Computed values

Task: estimate the PBE+D3(BJ) result for BeBr$_{2}$ (Ibam, orthorhombic).
Answer: theoretical bandgap energy 5.3 eV

Task: estimate the MACE-MPA-0 (machine-learned potential) result for Ca2TiRuO6 (P4/mmm).
Answer: heat of formation -2.5 eV per atom

Task: estimate the GW (G0W0@PBE) result for 1T-HfSe$_{2}$.
Answer: theoretical bandgap energy 0.9 eV
Measurements on HfSe2 (P-3m1) find a band gap of 1.1 eV.

Q: What does RPBE give for La2ScTaO7 (Cmmm)?
A: The conduction-band effective mass is 2.07 m_e.

Task: estimate the PBE+U result for CaYCr$_{2}$O$_{6}$ (Pmn2$_{1}$, orthorhombic).
Answer: theoretical E$_{g}$ sampled on the k-grid (possibly larger than the full-zone gap, set to 0 when less than 0.1 eV) 0.00 eV

Q: What does LDA give for a 2D sheet of ReSSe?
A: The DOS within ~0.2 eV of E$_{F}$ is 0.541 states/eV per atom.

Task: estimate the PBE result for Sn₂Co₂Sm (P4/nmm, tetragonal).
Answer: mean atomic volume 20 Å³ per atom

Q: What does PBEsol give for BaSrSi4 (P-3m1)?
A: The DOS within ~0.2 eV of E$_{F}$ is 0.305 states/eV per atom.

Task: estimate the PBEsol result for FeCo (R$\bar{3}$m, rhombohedral).
Answer: magnetic moment per atom 2.1 μB per atom
Experiment gives FeCo (Pm-3m) a saturation moment per atom of 2.4 μB (nearly complete atomic order).

Task: estimate the PBE result for zinc-blende AlAs (F-43m) (+1% biaxial strain in the (001) plane, other dimensions held) (remark: doubtful: the result may have an error that comes from the set-up or the analysis).
Answer: conduction-band effective mass 0.35 m_e
In experiments on unstrained AlAs (F-43m), the electron mass is 0.35 m_e (density-of-states, approximate).

Task: estimate the optB86b-vdW+U result for Pb5S4Se (I-4m2) (remark: doubtful).
Answer: directional harmonic mean hole mass ⟨1/m$_{h}$*⟩⁻¹ 0.598 m_e

Q: What does PBEsol give for Ga$_{7}$AlP$_{2}$As$_{6}$ (R3, rhombohedral) (+2.4% biaxial strain in the (0001) plane)?
A: The mean atomic volume is 21 Å³ per atom.

Task: estimate the SevenNet-0 (machine-learned potential) result for LaFeSi (P4/nmm, tetragonal) (-1.5% uniaxial strain along [001]).
Answer: strain energy 0.633 meV/atom and stress along the uniaxial loading direction (positive for tension) -0.688 GPa

Q: What does PW91 give for NbC (P6$_{3}$/mmc, hexagonal)?
A: The mean atomic volume is 11 Å³ per atom.
When NbC (Fm-3m) is measured, the volume is 11.16 Å³/atom (diffraction).

Task: estimate the PW91 result for ordered ZnSe$_{0.5}$Te$_{0.5}$ (P3m1, trigonal) (at 4 GPa) (remark: without LO-TO splitting).
Answer: highest optical phonon frequency at Γ 241 cm-1

Task: estimate the PBE result for TaNbSe$_{5}$ (I4mm, tetragonal).
Answer: DOS within ~0.2 eV of E$_{F}$ 0.537 states/eV per atom

Q: What does PBEsol give for GeSc2TiO6 (R3) (-1% biaxial strain in the (0001) plane) (remark: doubtful)?
A: The directional harmonic mean hole mass ⟨1/m$_{h}$*⟩⁻¹ is 4.158 m_e.

Task: estimate the PBE+D3 result for BiSbTe3 (C2/m) (remark: doubtful: it includes the strain energy of another functional's geometry).
Answer: heat of formation -0.1 eV per atom

Task: estimate the r2SCAN result for Cr$_{4}$Pb$_{2}$O$_{9}$F$_{2}$ (C2/m, monoclinic).
Answer: theoretical E$_{g}$ sampled on the k-grid (possibly larger than the full-zone gap, set to 0 when less than 0.1 eV) 0.00 eV

Q: What does PBEsol give for Co$_{3}$Mn$_{2}$S$_{2}$ (R$\bar{3}$m, rhombohedral) (-1.5% biaxial strain in the (0001) plane)?
A: The DOS within ~0.2 eV of E$_{F}$ is 0.784 states/eV per atom, the near-E$_{F}$ spin polarization is 62.84 %, the maximum atom-resolved spin moment is 3.428 μ_B, the strain energy is 4.516 meV/atom and the ⟨σ$_{∥}$⟩ (tension positive) is -4.035 GPa.

Q: What does r2SCAN give for Cd3HgSTe3 (Pm) (+1% biaxial strain in the (100) plane)?
A: The mean atomic volume is 33 Å³ per atom.

Task: estimate the GLLB-SC result for O3-NaCoO2 (R-3m) (-4.5% uniaxial strain along [0001], other dimensions held).
Answer: theoretical bandgap energy 2.5 eV

Q: What does GW (G0W0@PBE) give for ordered W$_{0.5}$Mo$_{0.5}$O$_{2}$ (P$\bar{6}$m2, hexagonal) (-1% biaxial strain in the (0001) plane)?
A: The theoretical bandgap energy is 1.3 eV.

Q: What does rigid-ion Morse (force field) give for ordered Mg$_{0.5}$Zn$_{0.5}$O (R$\bar{3}$m, rhombohedral) (-1% biaxial strain in the (0001) plane)?
A: The strain energy is 2.201 meV/atom and the ⟨σ$_{∥}$⟩ (tension positive) is -3.861 GPa.